compound, space group, case, method, remark, volume per atom [Å³/atom], measured
AlF6NaTl2, #225, -, r²SCAN, -, 14.3, -
AgGaPdPt, #139, (001) plane strained biaxially by +1%, HSE06, -, 15.5, -
Y2ZrScP2, Immm, -1.6% biaxial strain in the (001) plane, r2SCAN+D3(BJ), -, 20.0, -
Ag3AlIn2Pd3Pt3, #35, -, r²SCAN, -, 16.3, -
BaCoLaO4, #107, -, HSE06, doubtful: it relaxed to a cell whose proportions differ from the given one's by over 8%, 13.9, -
PtAl4Sn, P4/mmm, -, PET-OMat-S (machine-learned potential), -, 20.2, -
MgPbYZn2, #119, -, HSE06, -, 21.9, -
BrClF2K2, #107, -, PBEsol, -, 22.6, -
Sc2SbBi, P63/mmc, +1.5% biaxial strain in the (0001) plane, PBEsol, -, 25.9, -
HfTaTi4, #12, -, HSE06, -, 18.1, -
AsCZr2, #194, -, SevenNet-l3i5 (machine-learned potential), -, 16.5, -
AsFO, #2, under an applied pressure of 8 GPa, PBEsol+D3, -, 11.9, -
Lu4O4S3, #38, -, r2SCAN+D3(BJ), -, 15.7, -
Zr2TeSe, Imma, -, SevenNet-l3i5 (machine-learned potential), -, 26.0, -
Bi2In3P2Tl, #5, -, r²SCAN, -, 32.0, -
rhombohedral InSe, -, -, r2SCAN+D3(BJ), -, 29.6, -
BaLaCuS2Se, Cmcm, -, r²SCAN, -, 26.8, -
NiSiY, #129, -, BEEF-vdW, -, 17.8, -
SiSn, R-3m, -0.5% uniaxial strain along [0001], PBEsol, -, 26.6, -
Pt, -, (110) plane strained biaxially by +0.5%, EAM (force field), -, 15.1, unstrained Pt (Fm-3m): volume = 15.08 Å³/atom (diffraction)
Rh2RuTi, #123, -, LAK, -, 14.6, -
AuCuInZr, #216, -, HSE06, -, 18.1, -
Bi2O2Se, #139, -, PBEsol+D3, -, 18.4, volume = 18.49 Å³/atom (diffraction)
CoLa2Sn, #160, (11-20) plane strained biaxially by -0.8%, r²SCAN, -, 25.3, -